{"formula": "cubic Ba2TiZrO6", "sg": "#225", "xc": "revTPSS", "computed energy gap [eV]": 2.4, "experiment": "Ba2TiZrO6 (alloy, Pm-3m): band gap 3.3 eV (diffuse reflectance)"}
{"formula": "tetragonal YMn2O4", "sg": "#88", "xc": "r2SCAN+rVV10", "remark": "not the ground state", "computed energy gap [eV]": 0.0}
{"formula": "trigonal PbZnO2", "sg": "#156", "case": "pressurized to 0.5 GPa", "xc": "HSE06@PBE", "computed energy gap [eV]": 1.8}
{"formula": "trigonal lanthanum scandate", "sg": "#156", "xc": "DFT (PBE)", "computed energy gap [eV]": 3.6, "experiment": "LaScO3 (Pnma): band gap 6.0 eV (onset of optical conductivity)"}
{"formula": "monoclinic Hf2TiNiSi8", "sg": "#6", "xc": "DFT (PBEsol)", "computed energy gap [eV]": 0.0}
{"formula": "1T-hafnium diselenide", "sg": "#164", "case": "-3% (0001) biaxial strain, out-of-plane dimension fixed", "xc": "PBE0", "remark": "doubtful: the step to a band edge, which was taken from another method's bands, may not hold here", "computed energy gap [eV]": 1.1, "experiment": "unstrained HfSe2 (P-3m1): band gap 1.1 eV"}
{"formula": "Ga2AlBN4", "sg": "Pm", "case": "-2% biaxial strain in the (001) plane", "xc": "DFT (PBEsol)", "computed energy gap [eV]": 2.2}
{"formula": "trigonal MgZn2Te3", "sg": "#156", "case": "+1.6% biaxial strain parallel to (11-20)", "xc": "SCAN", "computed energy gap [eV]": 1.5}
{"formula": "tetragonal La3Mn3Al2C2", "sg": "#115", "case": "pressurized to 8 GPa", "xc": "DFT (PBEsol)", "computed energy gap [eV]": 0.0}
{"formula": "orthorhombic bismuth tungstate", "sg": "#64", "xc": "rev-vdW-DF2", "computed energy gap [eV]": 0.7}
{"formula": "cubic RbGaO2", "sg": "#227", "case": "+1% biaxial strain parallel to (001)", "xc": "DFT (PBEsol)", "computed energy gap [eV]": 2.5}
{"formula": "tetragonal TiZrSi2O8", "sg": "#119", "xc": "DFT (PBE)", "computed energy gap [eV]": 2.5}
{"formula": "rhombohedral ordered PbS0.6Se0.4", "sg": "#166", "xc": "HSE06 hybrid DFT", "computed energy gap [eV]": 0.7}
{"formula": "rock salt scandium monoselenide", "sg": "#225", "xc": "PW91", "computed energy gap [eV]": 0.0}
{"formula": "rhombohedral bismuth telluride", "sg": "#166", "xc": "HSE06@PBE", "computed energy gap [eV]": 0.5, "experiment": "band gap 0.15 eV (300 K)"}
{"formula": "CsTlBr3", "sg": "Pm-3m", "xc": "DFT (PBEsol)", "computed energy gap [eV]": 0.0}